Task: estimate the r2SCAN+U result for RaCr$_2$P$_4$O$_{14}$ (P$\bar{1}$).
Answer: average volume per atom 13.5 Å3/atom

Q: What does r2SCAN+rVV10 give for C$_{12}$H$_{12}$CoN$_{10}$O$_2$ (P2$_1$/c)?
A: The average volume per atom is 9.6 Å3/atom.

Q: What does r2SCAN+rVV10 give for GaBa$_2$TeSe$_5$ (Cmc2$_1$)?
A: The average volume per atom is 29.5 Å3/atom.

Task: estimate the r2SCAN result for intermetallic Sc$_5$PtAg$_4$ (P4/mmm).
Answer: average volume per atom 19.4 Å3/atom

Q: What does r2SCAN give for NpPuN$_3$ (neptunium plutonium nitride) (C2/m)?
A: The average volume per atom is 15.3 Å3/atom.

Task: estimate the r2SCAN result for intermetallic Mn$_6$Fe$_7$ (R$\bar{3}$m).
Answer: average volume per atom 12.8 Å3/atom

Task: estimate the r2SCAN+U result for TlCuAlF6 (C2).
Answer: average volume per atom 15.5 Å3/atom

Task: estimate the r2SCAN+rVV10 result for Tl4HgI6 (P4/mnc).
Answer: average volume per atom 36.7 Å3/atom
When Tl4HgI6 (P4/mnc) is measured, the volume is 37.56 Å³/atom (diffraction).

Q: What does r2SCAN+rVV10 give for CdPb$_2$O$_2$F$_2$ (C2/m)?
A: The average volume per atom is 17.4 Å3/atom.

Q: What does r2SCAN give for YbMgSi (Pnma)?
A: The average volume per atom is 21.8 Å3/atom.

Q: What does r2SCAN give for marcasite-type RuSb$_2$ (Pnnm)?
A: The average volume per atom is 21.5 Å3/atom.
Experimentally, it has a volume of 21.05 Å³/atom (diffraction).

Q: What does r2SCAN give for Nb4AlC2Sb (P-6m2)?
A: The average volume per atom is 15.3 Å3/atom.

Q: What does r2SCAN+U+rVV10 give for CdFeI$_4$ (cadmium iron iodide) (I$\bar{4}$)?
A: The average volume per atom is 39.1 Å3/atom.

Task: estimate the r2SCAN result for Hf2ZrNi4Ge2Si2 (Immm).
Answer: average volume per atom 14.3 Å3/atom

Q: What does r2SCAN give for Sc$_6$Sn$_2$O (scandium tin oxide) (P$\bar{3}$m1)?
A: The average volume per atom is 19.9 Å3/atom.

Q: What does r2SCAN+rVV10 give for RbAgNpBr6 (P-31c)?
A: The average volume per atom is 37.3 Å3/atom.